Calculated properties

## CuSnBi (space group F-43m)
r²SCAN results
cell parameter a: 6.627 angstrom

## Hf₄ZrCo₅ (space group P4/mmm), (110) surface, 8.8 Å film
r²SCAN results
remark: doubtful
net magnetic moment μ: 0.25 Bohr magnetons per atom

## Ca12SnSi3O4 (space group Pm)
r²SCAN results
formation energy from the elements: -1.68 eV/atom

## GaAl₂As₃ (space group Pmn2₁), (010) surface, 12.1 Å film
mTASK results
calculated minimum vertical band gap: 2.609 eV

## Cr₂Rh₃Pt₄ (space group C2/m)
DFT-LDA results
remark: not the ground state
calculated energy gap: 0.00 eV

## Cd₂SeTe (space group P3m1), Bi-for-Cd substitution (Bi_Cd) (next to 1 Se and 3 Te), 1 in 16
HSE results
remark: doubtful
total spin magnetic moment of the cell: 0.500 Bohr magnetons
maximum spin magnetic moment on a single atom: 0.175 Bohr magnetons

## Sr₆TaO₈ (space group Fm-3m)
r2SCAN+SOC results
DOS near EF (about ±0.4 eV): 0.281 states/eV per atom

## Sc4IrNi2Zn (space group R-3m), neutral Zn vacancy, 32-atom cell, from the pure elements
HSE results
remark: doubtful: it includes the strain energy of another functional's geometry
formation enthalpy: 0.79 eV

## L12 Ni₃Fe
optB86b-vdW results
DOS near EF (about ±0.4 eV): 0.932 states/eV per atom
electron spin polarization in an energy window around EF: -61.51 %
maximum spin magnetic moment on a single atom: 2.844 Bohr magnetons
experiment: ordered moment = 2.97 μB (for Fe, neutron diffraction)

## Ba₂Zn₂O₂SeTe (space group P3m1)
SevenNet-l3i5 (machine-learned potential) results
compression modulus: 45 GPa

## InGa₂Al₃Sb₄P₂ (space group P1)
r²SCAN results
calculated energy gap: 0.90 eV

## KAsSeO₆ (space group P312), (11-20) surface, 9.7 Å film
r²SCAN results
surface energy γ: 0.56 J m-2

## Ti₂V₂CN₃ (space group R-3m)
MACE-MPA-0 (machine-learned potential) results
lowest q = 0 optical phonon frequency ν_opt (minus sign if imaginary): 131.1 cm-1

## Hf₂PtGe₂ (space group C2/m), Fe-for-Pt substitution (Fe_Pt), 16.7% Fe
HSE results
DOS near EF (about ±0.4 eV): 0.282 states/eV per atom

## W2Si (space group I4/mcm), Ga substituting for Si, 1 in 8
PET-OMat-S (machine-learned potential) results
substitutional energy: 1.27 eV

## Ca₅ZnO₆ (space group C2/m)
r²SCAN results
cell parameter a: 5.769 angstrom
cell length b: 10.01 angstrom
c-axis length: 5.758 angstrom